Computed values

## tungsten ruthenium nitride (WRuN) (space group #129), (100)-oriented surface, thickness t = 5.7 Å
PBE+rVV10L results
remark: doubtful: the cells may differ in a second way, such as a distortion that only some of them made, so their differences needn't come from the stated change
work function: 5.05 eV

## WGeSi (100) (space group #65), thickness t = 9.2 Å
PBEsol results
mean distance to the nearest neighbour: 2.546 Å
distance between the film's outermost nuclei: 7.352 Å
shortest distance between two atoms: 2.484 Å

## scandium aluminum gallium oxide (Sc3AlGa4O12) (space group #146)
SevenNet-l3i5 (machine-learned potential) results
volume: 10.6 Å³ per atom

## magnesium lead bromide (MgPb2Br6) (space group #162)
LDA results
hole mass (harmonic mean over directions): 0.557 m_e

## InBiPCl (space group #160), ultrathin sheet, 3L
HSE06 results
remark: doubtful
work function: 5.95 eV

## Zn2SnGeN4 (space group Pc), neutral N vacancy (site 4 of 4), 32-atom cell
PBE results
remark: doubtful: the moment doesn't fit the electron count, so bands are partly filled on this k-mesh
net spin moment of the cell: 0.629 μB
largest spin moment on one atom: 0.052 μB

## MnP-type CrP (space group Pnma)
PBEsol results
lattice constant a: 5.280 Å
lattice constant b: 3.017 Å
lattice constant c: 5.889 Å
density: 5.875 g/cm³
mean distance to the nearest neighbour: 2.284 Å
shortest distance between two atoms: 2.284 Å
experiment: a = 5.366, b = 3.13, c = 5.94 Å (diffraction, on the paper's own axes), density 5.484 g/cm³ (X-ray)

## 2H-molybdenum ditelluride, Cl substituting for Te, substituted fraction x = 1/16
PET-OMat-S (machine-learned potential) results
remark: doubtful: it includes the strain energy of another functional's geometry
substitution energy: 0.18 eV